Crystal & Symmetry & System & Method & Remark & Result & experiment \\
\hline
Nb4CN3 & P4/mmm & - & DFT-PBEsol & - & density of states within about 0.2 eV of the Fermi level 0.443 states/eV per atom; shear modulus (Hill average) 168.4 GPa; Young's modulus (Hill average) 431.6 GPa; elastic constant C11 551.8 GPa; elastic constant C12 310.8 GPa; elastic constant C13 129.4 GPa & - \\
fcc Cu & - & +3% uniaxial strain along [111] & PBE+D3 & - & density of states within about 0.2 eV of the Fermi level 0.295 states/eV per atom; mean Fermi velocity 11.03 10⁵ m/s; Drude plasma energy (mean over directions) 9.068 eV; Drude plasma energy (in the basal plane) 9.083 eV; Drude plasma energy (along c) 9.038 eV; resistivity times mean free path, ρλ (mean over directions) 6.630 10⁻¹⁶ Ω m² & unstrained Cu (Fm-3m): plasma energy = 8.7 eV (Drude fit with constant interband permittivity), plasma energy = 9.3 eV (bulk) \\
alpha-Al & - & - & DFT-PBE & - & density of states within about 0.2 eV of the Fermi level 0.412 states/eV per atom; mean Fermi velocity 14.34 10⁵ m/s; Drude plasma energy (mean over directions) 12.45 eV; resistivity times mean free path, ρλ (mean over directions) 5.034 10⁻¹⁶ Ω m² & plasma energy = 14.98 eV, product of resistivity and mean free path = 7.6 10⁻¹⁶ Ω m² (single crystal, by Fuchs' model, residual resistivity against thickness) \\
VW3N4 & P-6m2 & - & DFT (LDA) & - & density of states within about 0.2 eV of the Fermi level 0.423 states/eV per atom & - \\
cubic Ti$_3$Sb & - & - & DFT-PBE & - & density of states within about 0.2 eV of the Fermi level 1.699 states/eV per atom & - \\
bcc Mo & - & +4.5% shear strain between [110] and [001] & DFT-PBEsol & - & density of states within about 0.2 eV of the Fermi level 0.610 states/eV per atom; mean Fermi velocity 8.144 10⁵ m/s; Drude plasma energy (mean over directions) 8.874 eV; resistivity times mean free path, ρλ (mean over directions) 5.807 10⁻¹⁶ Ω m²; energy relative to the unstrained cell 10.87 meV/atom; shear stress 4.783 GPa & Mo (Im-3m): product of resistivity and mean free path = 7.7 10⁻¹⁶ Ω m² (film, 295 K, by Fuchs' model, Fuchs-Sondheimer fit of resistivity against thickness); unstrained Mo (Im-3m): plasma energy = 7.2 eV (295 K, Drude fit) \\
rock-salt ScN & No. 225 & -2.4% biaxial strain in the (001) plane & DFT-PBEsol & - & density of states within about 0.2 eV of the Fermi level 0.034 states/eV per atom; energy relative to the unstrained cell 21.14 meV/atom; mean in-plane stress, positive in tension -13.42 GPa & - \\
hexagonal close-packed Os & - & +1.5% shear strain between [0001] and [1-100] & DFT-r2SCAN & - & density of states within about 0.2 eV of the Fermi level 0.575 states/eV per atom; mean Fermi velocity 8.178 10⁵ m/s; Drude plasma energy (mean over directions) 8.626 eV; resistivity times mean free path, ρλ (mean over directions) 5.554 10⁻¹⁶ Ω m²; energy relative to the unstrained cell 2.654 meV/atom; shear stress 4.044 GPa & - \\
bcc Rb & - & - & DFT-PBEsol & - & density of states within about 0.2 eV of the Fermi level 0.887 states/eV per atom; mean Fermi velocity 7.350 10⁵ m/s; Drude plasma energy (mean over directions) 3.801 eV; resistivity times mean free path, ρλ (mean over directions) 24.87 10⁻¹⁶ Ω m² & plasma energy = 3.65 eV (from optical plasma edge, core polarisation neglected) \\
BV$_2$ & No. 164 & on the lattice of CV2 & DFT (LDA) & - & density of states within about 0.2 eV of the Fermi level 0.657 states/eV per atom; mean Fermi velocity 3.477 10⁵ m/s & - \\
LaAlGe & I41md & +1.2% biaxial strain in the (001) plane & DFT-PBEsol & doubtful & density of states within about 0.2 eV of the Fermi level 0.218 states/eV per atom & - \\
beta′-CuZn & - & - & revPBE & - & density of states within about 0.2 eV of the Fermi level 0.257 states/eV per atom; mean Fermi velocity 13.32 10⁵ m/s & - \\
MoRu$_3$ & No. 187 & - & DFT-PBE & - & density of states within about 0.2 eV of the Fermi level 0.998 states/eV per atom; mean Fermi velocity 4.509 10⁵ m/s & - \\
CaF2-type CoSi$_2$ & - & +2% uniaxial strain along [110], other dimensions held & DFT-r2SCAN & - & density of states within about 0.2 eV of the Fermi level 0.330 states/eV per atom; mean Fermi velocity 7.667 10⁵ m/s; energy relative to the unstrained cell 4.965 meV/atom; uniaxial stress, positive in tension 6.263 GPa & - \\
InGaAsSb & P4mm & - & DFT-r2SCAN & - & density of states within about 0.2 eV of the Fermi level 0.337 states/eV per atom; mean Fermi velocity 8.551 10⁵ m/s & - \\
Li$_3$In$_2$ & No. 166 & +1.5% shear strain between [1-100] and [0001] & DFT-PBE & - & density of states within about 0.2 eV of the Fermi level 0.217 states/eV per atom; energy relative to the unstrained cell 0.251 meV/atom; shear stress 0.295 GPa; Drude plasma energy (mean over directions) 5.392 eV; resistivity times mean free path, ρλ (mean over directions) 16.91 10⁻¹⁶ Ω m² & - \\
AgSn3 & I4/mmm & - & DFT-PBE & - & density of states within about 0.2 eV of the Fermi level 0.474 states/eV per atom; mean Fermi velocity 9.856 10⁵ m/s & - \\
NiAs-type SnCu & - & +2% uniaxial strain along [0001], other dimensions held & PW91 & - & density of states within about 0.2 eV of the Fermi level 0.347 states/eV per atom; mean Fermi velocity 11.53 10⁵ m/s; energy relative to the unstrained cell 3.331 meV/atom; uniaxial stress, positive in tension 2.636 GPa & - \\
TiVC$_2$ & No. 123 & - & DFT-r2SCAN & - & density of states within about 0.2 eV of the Fermi level 0.408 states/eV per atom; mean Fermi velocity 4.595 10⁵ m/s; shear modulus (Hill average) 217.9 GPa; Young's modulus (Hill average) 522.9 GPa; elastic constant C11 569.1 GPa; elastic constant C12 167.0 GPa & - \\
CsCl-type RuSi & Pm-3m & - & DFT-r2SCAN & - & density of states within about 0.2 eV of the Fermi level 0.108 states/eV per atom; Drude plasma energy (mean over directions) 5.732 eV; resistivity times mean free path, ρλ (mean over directions) 17.89 10⁻¹⁶ Ω m² & - \\
TiRhNiAl & No. 99 & - & DFT-PBEsol & - & density of states within about 0.2 eV of the Fermi level 0.848 states/eV per atom; mean Fermi velocity 3.030 10⁵ m/s; shear modulus (Hill average) 63.17 GPa; Young's modulus (Hill average) 170.4 GPa; elastic constant C11 243.9 GPa; elastic constant C12 137.1 GPa & - \\
delta-TiN & - & - & DFT-PBEsol & - & density of states within about 0.2 eV of the Fermi level 0.403 states/eV per atom; mean Fermi velocity 7.320 10⁵ m/s; shear modulus (Hill average) 201.0 GPa; Young's modulus (Hill average) 493.1 GPa; elastic constant C11 641.9 GPa; elastic constant C12 130.5 GPa & shear modulus = 173 GPa (Brillouin scattering), Young's modulus = 340 GPa, C11 = 625 GPa (cubic), C12 = 165 GPa (cubic) \\
rhombohedral Sb & R-3m & -0.5% uniaxial strain along [1-100] & DFT-r2SCAN & doubtful & density of states within about 0.2 eV of the Fermi level 0.083 states/eV per atom & - \\
LiCu$_2$Ge & No. 225 & - & DFT-r2SCAN & - & density of states within about 0.2 eV of the Fermi level 0.222 states/eV per atom; mean Fermi velocity 11.13 10⁵ m/s & - \\
WAlB & No. 63 & - & DFT-PBEsol & - & density of states within about 0.2 eV of the Fermi level 0.203 states/eV per atom; shear modulus (Hill average) 154.4 GPa; Young's modulus (Hill average) 381.3 GPa; Poisson's ratio (Hill average) 0.235; longitudinal speed of sound in a polycrystal 6.462 km/s; transverse speed of sound in a polycrystal 3.805 km/s & - \\
WTiGe$_2$Si$_2$ & No. 99 & - & DFT (LDA) & - & density of states within about 0.2 eV of the Fermi level 0.332 states/eV per atom & - \\
LuAuGe & No. 186 & at 12 GPa & DFT-r2SCAN & - & density of states within about 0.2 eV of the Fermi level 0.110 states/eV per atom; Drude plasma energy (mean over directions) 1.620 eV; Drude plasma energy (in the basal plane) 1.799 eV; Drude plasma energy (along c) 1.184 eV; resistivity times mean free path, ρλ (mean over directions) 93.27 10⁻¹⁶ Ω m²; resistivity times mean free path, ρλ (in the basal plane) 80.95 10⁻¹⁶ Ω m² & - \\
MoW$_2$ & No. 139 & - & LDA+SOC & - & density of states within about 0.2 eV of the Fermi level 0.504 states/eV per atom; mean Fermi velocity 7.075 10⁵ m/s & - \\
Nb$_3$Au & No. 223 & - & PBE+rVV10L & - & density of states within about 0.2 eV of the Fermi level 1.438 states/eV per atom & - \\
CaNi$_2$Ge$_2$ & No. 139 & on the lattice of CaPd2Ge2 & DFT (LDA) & - & density of states within about 0.2 eV of the Fermi level 0.586 states/eV per atom & - \\
Ti$_2$Ag & No. 139 & - & DFT-PBEsol & - & density of states within about 0.2 eV of the Fermi level 0.706 states/eV per atom; mean Fermi velocity 3.293 10⁵ m/s; Drude plasma energy (mean over directions) 3.994 eV; Drude plasma energy (in the basal plane) 3.682 eV; Drude plasma energy (along c) 4.554 eV; resistivity times mean free path, ρλ (mean over directions) 13.34 10⁻¹⁶ Ω m² & - \\
β-Sn & - & at 2 GPa & DFT-PBEsol & - & density of states within about 0.2 eV of the Fermi level 0.450 states/eV per atom; mean Fermi velocity 13.21 10⁵ m/s; Drude plasma energy (mean over directions) 9.349 eV; Drude plasma energy (in the basal plane) 9.607 eV; Drude plasma energy (along c) 8.809 eV; resistivity times mean free path, ρλ (mean over directions) 8.073 10⁻¹⁶ Ω m² & - \\